DFT results

Formula & Symmetry & Case & Method & Remark & Result & experiment \\
\hline
MgPbTh(1 1 2) surface & #139 & - & r²SCAN & on (112), next to Th & dissociation barrier of adsorbed NH3 (r2SCAN) 0.96 eV; transition-state energy ETS for dissociative adsorption of NH3 (r²SCAN) -0.073 eV & - \\
ordered GeSe0.75S0.25 & #31 & - & r2SCAN+rVV10 & - & ρ 5.21 g/cm^3; formation energy ΔEcp relative to the most competing phases 75 meV atom⁻¹; cohesive energy 3.61 eV per atom & - \\
paraelectric LiNbO3 & R-3c & - & r2SCAN+rVV10 & - & enthalpy of formation -2.81 eV per atom & LiNbO3 (rhombohedral, R3c): formation enthalpy = -2.782 eV/atom (powder, 298 K, oxide melt solution calorimetry with thermochemical cycle) \\
BeP2Zr3 & #62 & - & r2SCAN+rVV10 & - & ρ 5.96 g/cm^3; formation energy ΔEcp relative to the most competing phases 17 meV atom⁻¹; cohesive energy 6.03 eV per atom; DOS at EF 0.30 per eV per atom & - \\
MoSi6Ti2 & #21 & - & r²SCAN & - & net magnetic moment μ 0.00 Bohr magnetons per atom & - \\
spinel dilithium tetrachlorozincate & - & H_i & r2SCAN, against HSE06's band edges & - & position of the defect's donor level below E_CBM 2.31 eV; deepest defect energy level (above the VBM or below the CBM, whichever is closer) 2.31 eV; acceptor ionization energy 3.50 eV; defect formation energy of interstitial hydrogen in the +1 charge state for EF at the top of the valence band -1.11 eV & - \\
AuSi31 & #8 & - & r2SCANh & - & net magnetic moment μ 0.00 Bohr magnetons per atom & - \\
GdCrO3 & Pnma & - & r2SCAN+U & - & shear elastic modulus 102 GPa; Young modulus 262 GPa & - \\